DFT results

## In5GaAs6 (Cm), +3.6% biaxial strain in the (001) plane
r²SCAN results
longest In bond length in the first coordination shell: 2.727 Å
lattice strain Δd/d0 of the (001) planes: -1.919 %

## indium nitride
PET-OMat-S+D3(BJ) (machine-learned potential) results
C44: 54.56 GPa
Poisson's ratio (Hill): 0.304
estimated Vickers hardness (empirical correlation): 8.753 GPa
vL (polycrystal): 5.511 km/s
polycrystalline shear wave velocity: 2.922 km/s
elastic-constant Debye temperature TD: 387.8 K
lab value: nanoindentation hardness = 8.8 GPa (295 K, nanoindentation on the basal faces), Debye temperature = 660 K (calorimetric, fit over narrow temperature range, heat capacity Debye fit); InN (P63mc): C44 = 55 GPa (film, grazing-incidence inelastic x-ray scattering)